Simulation summary

Experimentally, SiO2 (amorphous) has an ionisation energy of 9.4 eV. Within revTPSS, alpha-cristobalite silicon(IV) oxide(100) (10.1 Å film) is found to have an ionization potential (IP) of 7.08 eV. Within r²SCAN, the (010) surface of Ca2SnGe in Amm2 (9.3 Å film) is found to have a mean nearest-neighbor separation of 2.896 Å, a slab thickness between the outermost nuclei of 7.358 Å and a minimum distance between any two atoms of 2.664 Å. Within PBEsol, a N dopant on an O site (NO) (next to 4 Al) in Al4SnO8 in C2/m, #12 (1 in 24) is found to have a lattice parameter a of 11.76 Å, a length of lattice vector b of 3.010 Å, a lattice parameter c of 9.365 Å, an average nearest-neighbor distance at the 4-coordinate dopant site of 1.987 Å and a per-atom volume change ΔV/V0 of 0.576 %. FeSi-type PtAl was studied in r²SCAN, where its DOS near EF (about ±0.2 eV) equals 0.159 states/eV per atom. Within PBEsol, CdZn3O4 in Cm (remark: without LO-TO splitting) is found to have a highest optical phonon frequency at Γ of 530 cm-1. Within HSE06+D3(BJ), the (11-20) face of InN (indium mononitride) (7.1 Å film) is found to have an ionization potential (IP) of 5.98 eV. HfSiO4 (hafnium(IV) silicate) in Cmmm, #65 was studied in BLYP, where its calculated minimum direct band gap equals 1.914 eV. Sn2SeS3 in P1 was studied in PBEsol, where its conduction-band effective mass equals 0.26 mₑ. Within PBE, a Hf dopant on a vanadium site (Hf_{V}) in VF3 (vanadium trifluoride) in R-3c, #167 (12.5% Hf) (remark: doubtful) is found to have a DOS near EF (about ±0.4 eV) of 0.525 states/eV per atom and a DOS spin polarization near EF of 100 %. Within PBE, a neutral Se vacancy in PdSeS in P21/c (24-atom cell, from the pure elements) (remark: doubtful: it relaxed to a cell whose proportions differ from the given one's by over 8%) is found to have a formation energy of 1.60 eV. Within PBE, Zr3Ru3VSi2(10-10) in P-62m, #189 (22.9 Å film) is found to have a mean nearest-neighbor separation of 2.598 Å, a slab thickness between the outermost nuclei of 21.87 Å and a minimum distance between any two atoms of 2.483 Å. Co4Ag3Pd in R-3m, #166 was studied in MACE-MPA-0 (machine-learned potential), where its G_Hill equals 56.77 GPa, its Hill-averaged Young's modulus equals 150.6 GPa, its single-crystal elastic constant C11 equals 264.1 GPa, its single-crystal elastic constant C12 equals 133.7 GPa, its single-crystal elastic constant C13 equals 76.76 GPa and its single-crystal elastic constant C33 equals 220.6 GPa. A neutral F interstitial in Sc3AlO6 in R3 (40-atom cell) was studied in HSEsol, where its calculated maximum gap around the Fermi energy equals 5.397 eV, its calculated energy of the lowest unoccupied state relative to the highest occupied state equals 0.361 eV, its total spin moment per cell equals 1 Bohr magnetons and its maximum local spin moment equals 0.333 Bohr magnetons. Within r²SCAN, the (010) face of demicheleite-(I) (bismuth thioiodide) (4.2 Å film) is found to have a mean nearest-neighbor separation of 2.730 Å, a slab thickness between the outermost nuclei of 3.370 Å and a minimum distance between any two atoms of 2.528 Å. Within r²SCAN, LuSc2TaO7 in C2221 (remark: doubtful: it includes the strain energy of another functional's geometry) is found to have a mixing energy relative to Lu3TaO7 and Sc3TaO7 in the C2221 structure of -29.80 meV/atom. The (10-11) surface of AuCu4 in R-3m (9.2 Å film) was studied in LDA, where its DOS near EF (about ±0.2 eV) equals 0.299 states/eV per atom. Pd2SbHg in Fm-3m was studied in PBEsol, where its DOS near EF (about ±0.4 eV) equals 0.342 states/eV per atom. Experimentally, WS2 (P63/mmc) has a smallest direct gap of 1.97 eV (roughly, as the A exciton's energy, at an unstated temperature, by spectroscopic ellipsometry, on exfoliated multilayer flakes). A 2D sheet of 2H-tungsten(IV) sulfide in P6_3/mmc, #194 (1 layer) was studied in LDA, where its calculated minimum direct band gap equals 1.873 eV. A 2D sheet of Tl2O (dithallium oxide) was studied in r²SCAN, where its lattice parameter a equals 3.523 Å and its out-of-plane distance between the outermost atoms equals 3.034 Å. Au5Ag in C2/m, #12 was studied in MACE-MPA-0 (machine-learned potential), where its formation energy from the elements equals -0.02 eV atom⁻¹. Within PBE+D3(BJ), the (110) face of CaO (calcia) (3.4 Å film) is found to have an ionization potential (IP) of 3.82 eV. A 2D sheet of Sc2Ge2S5 in P-3m1, #164 (1 layer) was studied in HSE03, where its calculated bandgap energy equals 1.35 eV. SnPtSSe3 in C2/m, #12 was studied in rev-vdW-DF2, where its calculated bandgap energy equals 0.30 eV. Experiment gives RuO2 (P42/mnm) a work function of 4.95 eV (uniformly oxidised above 600 C). Within PBEsol, rutile ruthenium oxide(001) (4.6 Å film) is found to have a work function of 4.45 eV.